When rhombohedral CdZnSeTe (space group R3m, No. 160) is calculated with GLLB-SC, the computed energy band gap is 1.5 eV.

We ran DFT-PBE on rock-salt CsF (space group Fm-3m) and found that its computed energy band gap is 5.6 eV. Experimentally, it has a band gap of 9.9 eV (rocksalt).

We ran DFT-r2SCAN on the (11-20) surface of trigonal HgZnSe2 (space group P3m1, No. 156) (film thickness 6.2 Å) and found that its computed energy band gap is 1.8 eV.

We ran HSE06@PBE on the (010) surface of MgZn2SeTe2 (space group Imm2) (6.4 Å film) and found that its computed energy band gap is 2.2 eV.

We ran SCAN on monoclinic In2AlGaP2As2 (space group Pm, No. 6) and found that its computed energy band gap is 0.7 eV.

We ran DFT (LDA) on a two-dimensional (2D) nanosheet of Ge3H (H → F in the outermost H layer) and found that its computed energy band gap is 0.2 eV.

When the (110) surface of tetragonal hafnium silicate (space group I41/amd, No. 141) (film thickness 4.7 Å) is calculated with DFT (LDA), the computed energy band gap is 3.8 eV. When bulk HfSiO4 (amorphous) is measured, the band gap is 6.0 eV.

When the (11-20) surface of trigonal MgZnO2 (space group P3m1, No. 156) (film thickness 9.8 Å) is calculated with HSE06@PBE, the computed energy band gap is 3.9 eV. When Mg0.5Zn0.5O (alloy) is measured, the band gap is 4.5 eV (film, metastable solid solution).

When a sheet of InGaSSe (space group R3m) (2 layers) is calculated with DFT-HSE06, the computed energy band gap is 2.0 eV.

When ferroelectric lithium tantalate is calculated with HSE06@PBE, the computed energy band gap is 5.6 eV. Experiment gives it a band gap of 4.6 eV.

When the (001) surface of rutile-type silica (film thickness 8.0 Å) is calculated with DFT-PBEsol, the computed energy band gap is 2.6 eV. In the lab, bulk SiO2 (P42/mnm) shows an optical gap of 8.75 eV (single crystal, 290 K, optical absorption threshold).

We ran DFT-HSE06 on a two-dimensional (2D) nanosheet of WMoO4 and found that its computed energy band gap is 1.8 eV.

When the (0001) surface of hexagonal sodium phosphide (space group P63/mmc, No. 194) (film thickness 17.5 Å) is calculated with HSE06@PBE (remark: doubtful: the k-mesh, or the interpolation on it, may be too coarse), the computed energy band gap is 1.1 eV.

When monoclinic HfZrS4 (space group P2/m, No. 10) is calculated with DFT-HSE06, the computed energy band gap is 1.5 eV.

When the (100) surface of MgTa2O6 (space group P42/mnm) (9.5 Å film) is calculated with DFT (LDA), the computed energy band gap is 3.3 eV. Experimentally, MgTa2O6 (P42/mnm) has an optical gap of 4.28 eV (at an unstated temperature, from the absorption edge in transmission, on a single crystal).

When the (11-20) surface of hexagonal NiPt (space group P-6m2, No. 187) (film thickness 8.2 Å) is calculated with DFT-PBE, the computed energy band gap is 0.0 eV. Measurements on bulk Pt0.5Ni0.5 (alloy, disordered fcc, Fm-3m) find a band gap of 0 eV (a metal, no gap).

We ran DFT-PBEsol on the (11-20) surface of trigonal PtCu2 (space group P-3m1, No. 164) (film thickness 6.7 Å) and found that its computed energy band gap is 0.0 eV.

When a thin (111)-oriented layer of rhodium (thickness ≈ 9 Å, Co substituted for the outermost Rh) is calculated with DFT-PBE, the computed energy band gap is 0.0 eV.

When the (11-20) surface of rhombohedral InGaPAs (space group R3m, No. 160) (film thickness 6.2 Å) is calculated with DFT-PBE, the computed energy band gap is 0.5 eV.

When α-beryllium chloride (space group Ibam, No. 72) is calculated with PBEsol+D3, the computed energy band gap is 6.1 eV.

When a two-dimensional (2D) nanosheet of 2H-lanthanum dibromide (space group P63/mmc, No. 194) (2L) is calculated with DFT (LDA), the computed energy band gap is 0.0 eV.

We ran DFT (LDA) on a thin (010)-oriented layer of titanium monosilicide (thickness ≈ 9 Å, Cu substituted for the outermost Si) and found that its computed energy band gap is 0.0 eV.

When monoclinic SnSiO4 (space group C2, No. 5) is calculated with DFT (LDA), the computed energy band gap is 2.6 eV.

We ran PBEsol+SOC on orthorhombic Sc3InN4 (space group Cmmm, No. 65) and found that its computed energy band gap is 0.7 eV.